* Ru<sub>3</sub>Ta<sub>2</sub> (I4/mmm, No. 139): LDA mean density of states in a window of roughly ±0.4 eV centred on E<sub>F</sub> 0.707 states/eV per atom
* Mn2Rh3Si (Cmmm): r²SCAN net spin moment 1.5 μB per atom
* Ta2Al3, (100) film, about 9 Å thick, with Ru for the outermost Al: r²SCAN work function Φ 4.2 eV
* scheelite-type yttrium orthovanadate (I4<sub>1</sub>/a, No. 88), La<sub>V</sub> defect, 1 in 4: BEEF-vdW computed largest E<sub>g</sub> near the Fermi energy 1.730 eV, computed E<sub>gap</sub> (HOMO-LUMO) 0.444 eV; vs lab value: YVO4 (I41/amd): optical gap 3.78 eV (at an unstated temperature, by optical absorption, on a single crystal)
* τ4-Al<sub>3</sub>FeSi<sub>2</sub> (Pbcn, No. 60), Zn<sub>Al</sub> defect (10-fold site), 1 in 12: HSE06 (remark: doubtful: it includes the strain energy of another functional's geometry) substitution energy E<sub>sub</sub> 0.5 eV
* AgCo<sub>4</sub>NbTi<sub>2</sub> (P2/m, No. 10): r²SCAN (remark: doubtful) mean density of states in a window of roughly ±0.4 eV centred on E<sub>F</sub> 0.602 states/eV per atom, spin polarization near the Fermi level 19.92 %, maximum local spin moment 1.294 Bohr magnetons, excess enthalpy over a mechanical mixture of R-3m Ti<sub>3</sub>Co<sub>4</sub>Ag and R-3m Nb<sub>3</sub>Co<sub>4</sub>Ag -44.37 meV atom⁻¹
* MgPt2Ni (P4/mmm), neutral Mg vacancy, 32-atom cell, from the pure elements: r²SCAN+rVV10 (remark: doubtful: it includes the strain energy of another functional's geometry) energy of formation 3.1 eV
* Pb<sub>3</sub>Ba (R-3m, No. 166), (0001) slab, 14.2 Å film: r²SCAN work function Φ 3.2 eV
* BiLaO<sub>4</sub> (C2/c, No. 15): PBEsol median energy of optical excitations 6.169 eV
* Ag<sub>2</sub>Ba (P6/mmm, No. 191), (11-20) slab, 14.4 Å film: LDA (VWN) mean density of states in a window of roughly ±0.2 eV centred on E<sub>F</sub> 0.355 states/eV per atom
* PtRu (R-3m, No. 166): OFR2 mean density of states in a window of roughly ±0.4 eV centred on E<sub>F</sub> 1.325 states/eV per atom
* In<sub>2</sub>Zn<sub>4</sub>AsPN<sub>8</sub> (Pm, No. 6): PET-MAD-S 1.6 (machine-learned potential) volume 12 A^3/atom
* Au<sub>2</sub>VNb<sub>2</sub> (I4/mmm, No. 139): LDA mean density of states in a window of roughly ±0.4 eV centred on E<sub>F</sub> 0.742 states/eV per atom
* ordered BaSe<sub>0.25</sub>Te<sub>0.75</sub> (Pmmm, No. 47), S<sub>Te</sub> defect (site 2 of 2), 1 in 12: r²SCAN+D4 substitution energy E<sub>sub</sub> -0.5 eV
* copper germanium telluride (Cu<sub>2</sub>GeTe<sub>3</sub>) (Cm, No. 8), Ir<sub>Ge</sub> defect, 1 in 5: PBEsol mean density of states in a window of roughly ±0.4 eV centred on E<sub>F</sub> 0.305 states/eV per atom
* RuCrTa<sub>6</sub> (I4/mmm, No. 139), Mn<sub>Ru</sub> defect, 1 in 4: HSE06 (remark: doubtful: it includes the strain energy of another functional's geometry) substitution energy E<sub>sub</sub> 2.7 eV
* GaBaGeH (P3m1, No. 156), (11-20) slab, 10.8 Å film: HISS+SOC computed bandgap energy 1.0 eV
* Hg<sub>2</sub>MgSe<sub>3</sub> (Imm2, No. 44), (100) slab, 4.3 Å film: EV93 conduction band minimum below the vacuum level 3.5 eV
* indium phosphide (InP), B<sub>In</sub> defect, 1 in 16: LDA (remark: doubtful: it includes the strain energy of another functional's geometry) substitution energy E<sub>sub</sub> 1.1 eV
* Ni<sub>3</sub>Co<sub>3</sub>Fe (P6<sub>3</sub>/m, No. 176): r²SCAN mean density of states in a window of roughly ±0.4 eV centred on E<sub>F</sub> 0.659 states/eV per atom, spin polarization near the Fermi level -58.51 %, maximum local spin moment 3.000 Bohr magnetons
* TiSn<sub>2</sub>O<sub>4</sub> (P4<sub>2</sub>/mbc, No. 135), Hf<sub>Sn</sub> defect, 1 in 8: LDA (remark: doubtful: the moment doesn't fit the electron count, so bands are partly filled on this k-mesh) total magnetic moment per cell 0.537 Bohr magnetons, maximum local spin moment 0.126 Bohr magnetons
* Sc2Ni4GaGe3 (P-4m2): HSE06 mean density of states in a window of roughly ±0.4 eV centred on E<sub>F</sub> 0.442 states/eV per atom
* monoclinic Sr8BiSb2AsBr4 (Pm): LDA (remark: doubtful: it includes the strain energy of another functional's geometry) excess enthalpy over a mechanical mixture of P21/m Sr<sub>4</sub>SbAsBr<sub>2</sub> and P21/m Sr<sub>4</sub>BiSbBr<sub>2</sub> 3.702 meV atom⁻¹
* BiSnTi<sub>4</sub>N<sub>2</sub> (P-6m2, No. 187), (11-20) slab, 6.4 Å film: HSE12 work function Φ 3.8 eV
* WV<sub>2</sub>TiN<sub>2</sub> (Imm2, No. 44): PBEsol mean density of states in a window of roughly ±0.2 eV centred on E<sub>F</sub> 0.818 states/eV per atom
* ordered K<sub>1.5</sub>Na<sub>0.5</sub>AuSb (Pm, No. 6), Pb<sub>Au</sub> defect, 1 in 8: r²SCAN a-axis length 6.303 Å, cell parameter along the b axis 6.258 Å, lattice constant c 6.802 Å, mean dopant–neighbour distance over the 2 closest atoms 3.007 Å, change in average atomic volume 1.401 %
* Au<sub>2</sub>RhIr<sub>3</sub>La<sub>4</sub> (Cm, No. 8): PBEsol volume 23 A^3/atom
* In<sub>4</sub>AgRh<sub>5</sub> (P4/mmm, No. 123), (101) slab, 9.4 Å film: HSE06 mean density of states in a window of roughly ±0.2 eV centred on E<sub>F</sub> 0.329 states/eV per atom
* InZnNiTi (F-43m, No. 216), (110) slab, 4.4 Å film: LDA work function Φ 4.7 eV
* ordered Ba<sub>0.8</sub>Sr<sub>0.2</sub>Au (P4/mmm, No. 123), (110) slab, 8.3 Å film: HSE06 (remark: doubtful: it includes the strain energy of another functional's geometry) surface energy 0.5 J m⁻²
* ZnPtSr (P-6m2, No. 187): PBEsol lowest ω<sub>opt</sub>(Γ) (< 0 if imaginary) 88.44 1/cm
* ReBa<sub>2</sub>LiN<sub>4</sub> (P2<sub>1</sub>/m, No. 11): HISS computed largest E<sub>g</sub> near the Fermi energy 3.294 eV, computed E<sub>gap</sub> (HOMO-LUMO) 3.294 eV